Calculated properties

With GGA-PBE, we obtain for orthorhombic perovskite SrTcO₃ (space group Pnma, No. 62) a maximum local magnetic moment of 1.28 μ_B, a magnetization of 0.00 T and a min(E_non-FM) − EFM of -260 meV per magnetic atom. Measurements on it find an ordered moment of 2.13 μB (for Tc, at a low temperature). With r2SCAN+U+rVV10, we obtain for MnTcBr₆ (space group R-3, No. 148) a cell volume per atom of 26 Å³/atom. With r²SCAN, we obtain for GdCo₂Ni₃ (space group P6/mmm, No. 191) a formation enthalpy of -0.1 eV per atom. Calculations on Fr₃AlCl₆ (space group P2₁/c, No. 14) with r2SCAN+rVV10 yield a total magnetic moment per atom of 0.0 μ_B/atom. With HSE, we obtain for NaTmTe₂ (space group R-3m, No. 166) (remark: 4f levels left out) a calculated Eg of 1.9 eV. With r²SCAN, we obtain for NbOCl₂ (niobium oxide dichloride) (space group C2, No. 5) a cell volume per atom of 21 Å³/atom. With r²SCAN, we obtain for LiCoSbO₄ (space group Imma, No. 74) a calculated smallest direct band-gap energy Eg,dir of 0.90 eV. With HSE, we obtain for marcasite-type RuP2 (space group Pnnm) a calculated smallest direct band-gap energy Eg,dir of 1.78 eV. With r²SCAN, we obtain for VCuAl (space group P6₃/mmc, No. 194) a total magnetic moment per atom of 0.0 μ_B/atom. Calculations on Cs2I (space group I41/amd) with GGA-PBE yield a total magnetic moment per atom of 0.0 μ_B/atom. Calculations on NaPF6 (space group R-3) with GGA-PBE yield a cell volume per atom of 15 Å³/atom. In the lab, NaPF6 (Fm-3m) shows a volume of 13.79 Å³/atom (diffraction). Calculations on NaScHfO₄ (space group Cmc2₁, No. 36) with r²SCAN yield a cell volume per atom of 12 Å³/atom. Calculations on Tm₂OsIr₃B₄ (space group C2, No. 5) with GGA-PBE yield a bulk modulus B0 of 195 GPa. Calculations on KCuAu₃Zn (space group P-6m2, No. 187) with r²SCAN yield a total magnetic moment per atom of 0.0 μ_B/atom. With GGA-PBE, we obtain for KSbSiS4 (space group P21) a calculated smallest direct band-gap energy Eg,dir of 2.34 eV. With DD-r2SCANH with spin-orbit coupling, we obtain for KSbF₆ (potassium hexafluoroantimonate) (space group R-3, No. 148) a calculated Eg of 11.9 eV. Calculations on Hf₂SbO₆ (space group P-1, No. 2) with r²SCAN yield a formation enthalpy of -2.9 eV per atom. Calculations on RhBi₂ (space group P2₁/c, No. 14) with HSE yield a calculated Eg of 0.0 eV. As measured, RhBi2 (phase not stated) has a band gap of 0 eV (a metal, no gap). Calculations on CsFe(CO₃)₂ (space group R-3c, No. 167) with r²SCAN yield a cell volume per atom of 14 Å³/atom. Calculations on ZrNiGe (space group Pnma, No. 62) with GGA-PBE yield a density ρ of 7.80 g/cm3, an E_hull (compound itself excluded from the hull) of -71 meV/atom, a cohesive energy of the solid of 5.69 eV per atom and a total density of states (TDOS) at EF of 0.21 per eV per atom. With r²SCAN, we obtain for tetragonal tungsten bronze Ba₃Ta₅O₁₅ a total magnetic moment per atom of 0.0 μ_B/atom. Calculations on MnInAs (space group P4/nmm, No. 129) with r²SCAN yield a total magnetic moment per atom of 0.0 μ_B/atom. Calculations on K₃Bi₈ (space group P-4m2, No. 115) with r²SCAN yield a formation enthalpy of -0.2 eV per atom. Calculations on Y₂Ir₅B₂ (space group R-3m, No. 166) with GGA-PBE yield a formation enthalpy of -0.7 eV per atom. Calculations on CaCo2SiAs (space group P4/mmm) with r²SCAN yield a cell volume per atom of 16 Å³/atom. With r2SCAN+U, we obtain for Ac₂NiCoO₆ (space group I4/m, No. 87) a total magnetic moment per atom of 0.5 μ_B/atom. With r²SCAN, we obtain for Li₂CaRu₃P₃ (space group P4/nmm, No. 129) a density ρ of 5.05 g/cm3, an E_hull (compound itself excluded from the hull) of 18 meV/atom, a cohesive energy of the solid of 4.67 eV per atom and a total density of states (TDOS) at EF of 0.17 per eV per atom. With r²SCAN, we obtain for LuAuBi (space group P6₃/mmc, No. 194) a G of 23 GPa and a Young's modulus (Y) of 62 GPa. Calculations on HgSe (mercury selenide) (space group R-3c, No. 167) with r2SCAN+rVV10 yield a density ρ of 6.23 g/cm3, an E_hull (compound itself excluded from the hull) of 155 meV/atom and a cohesive energy of the solid of 1.82 eV per atom. Measurements on HgSe (F-43m) find a density of 8.25 g/cm³ (300 K) and a cohesive energy of 80 kcal/mol. With r2SCAN+U, we obtain for Li2Ni2TeO6 (space group Cm) a formation enthalpy of -1.6 eV per atom. Calculations on La2GeI2 (space group R-3m) with r2SCAN+rVV10 yield an energy of exfoliation of 12.5 meV/Å². With r2SCAN+U, we obtain for FePdCl₄ (space group C2/c, No. 15) a formation enthalpy of -0.9 eV per atom.